We ran PBE+U on Mg3Ni3MnO8 (R-3m) and found that its formation energy is -2.13 eV per atom.
When t-Se is calculated with DFT (PBE) (remark: doubtful), the volume is 29.6 Å³ per atom. Experimentally, Se (P3221) has a volume of 26.10 Å³/atom (diffraction).
When CdAl₄ (R3̄m) (+2% uniaxial strain along [11-20]) is calculated with DFT (PBE) (remark: doubtful), the density of states within about 0.2 eV of the Fermi level is 0.419 states/eV per atom.
We ran DFT (PBEsol) on Sr₂RuSnO₆ (I4/m) (at 10 GPa) and found that its density of states within about 0.2 eV of the Fermi level is 0.491 states/eV per atom, its spin polarisation near the Fermi level is -99.29 % and its largest spin moment on one atom is 1.026 μB.
When La2CrO6 (I-42m) (-0.5% biaxial strain in the (001) plane) is calculated with DFT (PBE) (remark: doubtful), the hole mass (harmonic mean over directions) is 2.495 m_e.
We ran SevenNet-0 (machine-learned potential) on RuCo₂Si₆ (P3̄m1) and found that its formation energy is -0.44 eV per atom.
We ran HSE06 hybrid DFT on 2H-GaAs and found that its calculated band gap is 1.45 eV. In experiments on GaAs (F-43m), the band gap is 1.42 eV (298 K, direct).
We ran GFN1-xTB (tight binding) on zinc-blende InAs (F-43m) and found that its bulk modulus is 52 GPa. In the lab, InAs (F-43m) shows a bulk modulus of 58 GPa (cubic).